compound	space group	case	functional	result	lab value
trigonal Rh₃Cd₂Sb	P3̄m1, No. 164	-	DFT-r2SCAN	electronic density of states near the Fermi level (within about 0.2 eV) 0.619 states/eV per atom	-
rhombohedral Cd₃HgS₂Se₂	R3m, No. 160	sheared by +1.12% between the [0001] and [112̄0] axes	DD-r2SCANH	computed band-gap energy 1.20 eV	-
monoclinic In₃AlBi₄	Pm, No. 6	-	WC	electronic density of states near the Fermi level (within about 0.2 eV) 0.053 states/eV per atom	-
SiC	Cmmm	-	GFN1-xTB (tight binding)	average volume per atom 15.3 Å³/atom	SiC (R3m): volume 10.36 Å³/atom (diffraction)
hexagonal MgO	P6₃/m, No. 176	-	DFT-PBEsol	single-crystal elastic constant C33 170.4 GPa; single-crystal elastic constant C44 37.38 GPa; νH 0.340; vL (polycrystal) 7.781 km/s; polycrystalline transverse sound velocity 3.834 km/s; Debye temperature (elastic) 527.9 K	MgO (Fm-3m): Poisson's ratio 0.18 (298 K), longitudinal speed of sound 9.771 km/s (polycrystal, 99.95% dense, 295 K, ultrasonic interferometry); MgO (periclase, Fm-3m): transverse speed of sound 6.05 km/s (298 K, isotropic aggregate (VRH)), Debye temperature 946 K (single crystal)
O	P42/mnm	at 1.5 GPa	r2SCAN+D3(BJ)	magnetic moment 1.00 μ_B/atom	-
monoclinic Hf₂ZrTe₄SSe	Cm, No. 8	-	HSE06+D3(BJ)	computed band-gap energy 0.00 eV	-
monoclinic HfTiRuPtSb₂	Cc, No. 9	-	DFT-HSE06	density 10.63 g cm⁻³; mean nearest-neighbor separation 2.648 Å; lattice constant a 8.792 Å; b-axis lattice constant 8.789 Å; c-axis length 7.585 Å; cell angle beta (conventional cell) 125.2 degrees	-